First-principles data

We ran PET-OMat-S (machine-learned potential) on HfZr2S2Se2Te2 in Cm (remark: doubtful: it includes the strain energy of another functional's geometry) and found that its formation energy per atom is -1.3 eV/atom. When Y2RhAgAl4 in Amm2 is calculated with LDA (remark: doubtful: it includes the strain energy of another functional's geometry), the formation energy per atom is -0.7 eV/atom. We ran HISS on WTiRuNi in Pmmm and found that its cell volume per atom is 14 Å³ per atom. When SrTaIr2Al in I-4m2 (on the lattice of SrHfIr2Al) is calculated with r2SCAN, the mean NN distance is 2.734 Å and the average distance from the Ta site to its 4 nearest neighbors is 2.587 Å. When Al5Sb3O3 in Pmm2 is calculated with LDA, the DOS within ~0.4 eV of EF is 0.139 states/eV per atom. We ran r2SCAN+D3(BJ) on AcScSeO6 in P312 and found that its orientationally averaged effective hole mass (harmonic average) is 1.383 m_0. We ran GW (G0W0@r2SCAN) on hafnium germanate in Cmmm (+1% biaxial strain parallel to (001)) and found that its theoretical direct band gap is 3.663 eV. When CaPtLi2 in P4/mmm (lattice fixed to that of CaPtAu2) is calculated with rev-vdW-DF2, the DOS within ~0.2 eV of EF is 0.337 states/eV per atom. When NiCu2Sn2 in P-6m2 is calculated with HSE12s, the wavenumber of the lowest-lying optical phonon at the Brillouin zone centre (negative if imaginary) is 86.76 1/cm. When Sb2PS2 in C2/m is calculated with HSE06+D3(BJ), the average electron effective mass is 0.16 m_0. We ran PBEsol on CuSnBi in P63mc and found that its wavenumber of the lowest-lying optical phonon at the Brillouin zone centre (negative if imaginary) is 36.62 1/cm. We ran BLYP+D3(BJ) on GaAlNP in R3m and found that its theoretical band-gap energy is 0.0 eV. When Au2Cd3 in R-3m is calculated with r2SCAN+rVV10, the DOS within ~0.2 eV of EF is 0.286 states/eV per atom. Experimentally, unstrained InS (Pnnm) has a highest zone-centre phonon of 317.6 cm⁻¹ (single crystal, 300 K, Raman scattering). We ran SevenNet-0+D3(BJ) (machine-learned potential) on indium monosulfide in R-3m (under +4.5% shear between [11-20] and [0001]) (remark: without LO-TO splitting) and found that its highest Γ-point phonon frequency is 307 1/cm. We ran PBEsol on RbRhTe2 in R-3m and found that its Debye characteristic temperature from elastic data is 208.4 K. We ran HSE06 on Ba2IrO4 in I4/mmm (+1% biaxial strain in the (110) plane) (remark: without LO-TO splitting) and found that its highest Γ-point phonon frequency is 579 1/cm.